{"formula": "cubic In2 N1 Y6", "sg": "Fm-3m, cubic", "xc": "HSE", "theoretical E_gap [eV]": 0.00}
{"formula": "monoclinic C8H8N2O2", "sg": "C2/c, monoclinic", "case": "at 4.5 GPa", "xc": "HSE06+D3(BJ)", "theoretical E_gap [eV]": 3.29}
{"formula": "monoclinic Bi1 La6 O6 Sb1", "sg": "Cm, monoclinic", "xc": "r²SCAN", "theoretical E_gap [eV]": 0.84}
{"formula": "stannite BeCu2SnSe4", "sg": "I-42m, tetragonal", "case": "in the unit cell of BeCu2GeSe4", "xc": "GGA-PBEsol", "theoretical E_gap [eV]": 0.00}
{"formula": "tetragonal Bi1 Ca1 P1 Sr2", "sg": "P4/mmm, tetragonal", "xc": "HSE", "theoretical E_gap [eV]": 0.30}
{"formula": "LiOsBr6", "sg": "R-3m", "case": "at 1 GPa", "xc": "r²SCAN", "theoretical E_gap [eV]": 0.30}
{"formula": "InGaP2", "sg": "P3m1", "xc": "HSE", "theoretical E_gap [eV]": 1.47, "experimental value": "InGaP2 (phase not stated): band gap 1.83 eV (p-type)"}
{"formula": "Ca2Au5Al2", "sg": "P4/mmm", "case": "+0.5% biaxial strain in the (100) plane", "xc": "GGA-PBEsol", "theoretical E_gap [eV]": 0.00}
{"formula": "SiH8", "sg": "I-4m2", "case": "at 0.5 GPa", "xc": "DD-RSH-CAM", "theoretical E_gap [eV]": 11.08}
{"formula": "MnTiCl6", "sg": "R-3", "xc": "PBEsol+DMFT", "theoretical E_gap [eV]": 2.47}
{"formula": "antifluorite Mg2Ge", "sg": "Fm-3m, cubic", "case": "+2% strain along [001], no Poisson relaxation", "xc": "GGA-PBEsol", "remark": "doubtful: the gap is so narrow that the bands may be crossed or inverted", "theoretical E_gap [eV]": 0.04, "experimental value": "unstrained Mg2Ge (Fm-3m): band gap 0.57 eV (optical indirect gap)"}
{"formula": "orthorhombic Ag1 Au1 In4 La2", "sg": "Amm2, orthorhombic", "xc": "HSE", "theoretical E_gap [eV]": 0.00}
{"formula": "monoclinic Ca1 Cs2 S4 Zn2", "sg": "C2/m, monoclinic", "xc": "DSH+SOC", "theoretical E_gap [eV]": 4.50}
{"formula": "rhombohedral Ba2 O6 Sb1 Ta1", "sg": "R-3, rhombohedral", "case": "at 6 GPa", "xc": "GLLB-SC", "theoretical E_gap [eV]": 2.82}
{"formula": "triclinic C18H4Cl4N4S4", "sg": "P-1, triclinic", "case": "at 1 GPa", "xc": "rVV10", "theoretical E_gap [eV]": 1.09}
{"formula": "rhombohedral Mg3 O8 V2 Zn1", "sg": "R-3m, rhombohedral", "case": "-2.4% uniaxial deformation along [0001]", "xc": "GGA-PBEsol", "theoretical E_gap [eV]": 0.00}
{"formula": "GaNbO4", "sg": "C2/m", "case": "+0.75% uniaxial strain along [100]", "xc": "GGA-PBEsol", "theoretical E_gap [eV]": 3.58}
{"formula": "monoclinic Ge3 Sc4 Si1", "sg": "Cm, monoclinic", "case": "ordered Cm structure", "xc": "r²SCAN", "theoretical E_gap [eV]": 0.00}
{"formula": "cubic K1 N2 Nb1", "sg": "Fd-3m, cubic", "case": "in the unit cell of KVN2", "xc": "HSE", "theoretical E_gap [eV]": 3.18}
{"formula": "rhombohedral C5 Hf1 Ti3 W1", "sg": "R3m, rhombohedral", "xc": "r²SCAN", "theoretical E_gap [eV]": 0.00}
{"formula": "C16H8F6O6S2", "sg": "P-1", "xc": "DD-r²SCANH", "theoretical E_gap [eV]": 4.21}
{"formula": "cubic C3 Sc4", "sg": "I-43d, cubic", "case": "(110) biaxial strain, ε = -2.4%", "xc": "r²SCANh", "theoretical E_gap [eV]": 0.92}
{"formula": "monoclinic Bi3 Ga1 S3 Te3", "sg": "Pm, monoclinic", "case": "(001) biaxial strain, ε = +2.4%", "xc": "HSE", "theoretical E_gap [eV]": 1.09}
{"formula": "chalcopyrite CuAlSe2", "sg": "I-42d", "case": "+1.5% biaxial strain in the (100) plane", "xc": "HSE", "theoretical E_gap [eV]": 2.25, "experimental value": "unstrained CuAlSe2 (I-42d): band gap 2.7 eV"}